First-principles data

In experiments on MoN (P63mc), the volume is 10.01 Å³/atom (diffraction). We ran r2SCAN on delta3-molybdenum mononitride and found that its average volume per atom is 10.0 Å^3/atom.
In the lab, RuSb2 (Pnnm) shows a formation enthalpy of -50.4 kJ/mol (give or take 0.016, by direct synthesis calorimetry). When marcasite-type ruthenium diantimonide (Pnnm, orthorhombic) is calculated with PBE, the formation energy per atom is -0.22 eV per atom.
Experimentally, Ba4Cu3Ge20 (Pm-3n) has a Debye temperature of 306 K (clathrate, calorimetric, heat capacity). When Ba₄Cu₃Ge₂₀ clathrate is calculated with PBE0 (remark: perhaps far from converged in the k-mesh), the ΘD is 238 K.
When Mg2Cu (Fddd) is measured, a = 5.29, c = 18.33 Å (on the paper's own axes). We ran r²SCAN+D3 on Mg₂Cu (Fddd, orthorhombic) and found that its a is 5.174 angstrom, its lattice constant b is 8.880 angstrom and its length of lattice vector c is 18.044 angstrom.
When witherite (barium carbonate) (Pnma, orthorhombic) is calculated with r²SCAN0, the calculated Eg (direct) is 7.38 eV.
We ran PBEsol on Cr₅Ge₃ (I4/mcm, tetragonal) and found that its formation energy per atom is -0.04 eV per atom.
In experiments on Cu3VS4 (P-43m), the volume is 19.59 Å³/atom (diffraction). We ran OFR2 on sulvanite (Cu₃VS₄) and found that its average volume per atom is 19.0 Å^3/atom.
We ran revTPSS on BST50 (Fm3̄m, cubic) and found that its formation energy per atom is -3.20 eV per atom.